Crystal	Symmetry	Case	lab value	Method	Remark	Result
K<sub>2</sub>SrC<sub>2</sub>O<sub>6</sub>	R-3m, No. 166	-	-	DFT-LDA	-	hole effective mass m<sub>h</sub>* harmonically averaged over directions 2.476 mₑ
Pt<sub>2</sub>Al<sub>3</sub>	P-3m1, No. 164	biaxial ε<sub>∥</sub> = -1.5%, (0001) plane	-	GGA-PBEsol	-	electron-phonon resistivity at 300 K 6.0 uOhm cm
AlP<sub>3</sub>N<sub>4</sub>	P-43m, No. 215	-	-	PET-OMat-S (machine-learned potential)	-	atomic volume 12.0 A^3/atom
AlBPSb	P3m1, No. 156	-	-	GGA-PBEsol	-	atomic volume 19.3 A^3/atom
Rb<sub>2</sub>PtC<sub>2</sub>	P-3m1, No. 164	-	-	SevenNet-l3i5+D3(BJ) (machine-learned potential)	-	E<sub>f</sub> -0.06 eV/atom
α-Sn	-	-	volume 34.19 Å³/atom (diffraction)	GGA-PBE	-	atomic volume 37.2 A^3/atom
GaBP<sub>2</sub>	P3m1, No. 156	-	-	PET-MAD-S 1.6 (machine-learned potential)	doubtful	direction-averaged lattice contribution to the thermal conductivity at room temperature 61.25 W/(m·K); basal-plane (⊥ c) lattice thermal conductivity at room temperature 64.15 W/(m·K); κ<sub>ph</sub> ∥ c at room temperature 55.44 W/(m·K); mean κ<sub>lat</sub> of the monoisotopic crystal at room temperature 65.95 W/(m·K)
AlPO<sub>4</sub>	I-4, No. 82	pressure: 12 GPa	AlPO4 (P3121) at ambient pressure: volume 12.86 Å³/atom (diffraction)	GGA-PBEsol	-	atomic volume 10.6 A^3/atom